DFT results

| crystal | space group | case | theory | computed energy band gap [eV] | measured |
|---|---|---|---|---|---|
| tetragonal CoCeGeH | P4/nmm, No. 129 | - | r²SCAN | 0.00 | - |
| (10-10)-oriented trigonal Al3Ni2Pt surface | P-3m1, No. 164 | film 7.2 angstroms in thickness | r²SCAN | 0.00 | - |
| ZrNiAuAl | P-3m1 | - | HISS+SOC | 0.00 | - |
| Hf2ZrCoCu2Al3 | Amm2 | (010) surface, 11.1 Å film | PBEsol | 0.00 | - |
| (11-20)-oriented rhombohedral B4PAs2Sb surface | R3m, No. 160 | film 8.5 angstroms in thickness | HSE06 | 0.97 | - |
| MgRh2Zn2 | - | (100) film, about 14 Å thick (on the ordered crystal's own axes), with In for the outermost Zn | HSE06 | 0.00 | - |
| BaNiCu2 | R-3m | (11-20) surface, 8.3 Å film | HSE06 | 0.00 | - |
| monoclinic CdCuAgGeSe4 | C2, No. 5 | - | HSE06 | 0.80 | - |
| VMo4Si3 | I4/mcm | (101) surface, 8.6 Å film | HSE06 | 0.00 | - |
| CaZnSbH | R3m | - | HSE06 | 0.86 | - |
| ScPdAu4 | C2/m | (010) surface, 8.6 Å film | HSE12s | 0.00 | - |
| La2Sb | Pnma | (001) surface, 5.2 Å film | HSE12 | 0.00 | bulk La2Sb (I4/mmm): band gap 0 eV (a metal, no gap) |
| orthorhombic Pd2Se3 | Cmcm, No. 63 | nanosheet, 2-layer stack | HSE06+D3 | 1.21 | - |
| tetragonal Ni3Pt | I4/mmm, No. 139 | - | SOGGA | 0.00 | - |
| PtPd2Cu | Cmcm | (110) surface, 10.8 Å film | PBEsol | 0.00 | - |
| Sc8Te7Se5 | Pm | - | HSE06 | 0.68 | - |
| (110)-oriented tetragonal Ni2Co3Si5 surface | P4/mmm, No. 123 | film 3.9 angstroms in thickness | LDA | 0.00 | - |
| (0001)-oriented rhombohedral W5Nb2 surface | R-3m, No. 166 | film 12.9 angstroms in thickness | MGGAC | 0.00 | - |
| Zr2CSi | Pmn21 | (100) surface, 4.8 Å film | TM | 0.00 | - |
| monoclinic aluminum(III) oxide (Al2O3) | C2/c, No. 15 | (010) surface, film 11.5 angstroms in thickness | PBEsol | 3.52 | bulk Al2O3 (phase not stated): band gap 8.86 eV (perpendicular) |
| (100)-oriented tetragonal Pb2Pt surface | I4/mcm, No. 140 | film 10.5 angstroms in thickness | HSE06 | 0.00 | - |
| rhombohedral Co2Fe2Mn3 | R3m, No. 160 | - | HSE12 | 0.00 | - |
| TiRuSi | Pnma | - | mTASK | 0.00 | - |
| monoclinic AuSr2AsO6 | C2/m, No. 12 | - | RS-DDH | 3.54 | - |